Calculated properties

rock-salt NaBr (Fm-3m), (110) surface, 4.2 Å film by LDA => ionization potential (IP) 6.31 eV
HfS2 (P63/mmc), sheet, 1 layer by GGA-PBEsol => conduction band minimum below the vacuum level 6.12 eV
YF3 (Pm-3m) by PET-MAD-S 1.6+D3(BJ) (machine-learned potential) => average volume per atom 20.5 A^3/atom [experimental value: YF3 (Pnma): volume = 11.95 Å³/atom (diffraction)]
Ca2AsH (P4/mmm) by GGA-PBEsol => lattice parameter along the a axis 4.702 Å, unit cell dimension c 3.841 Å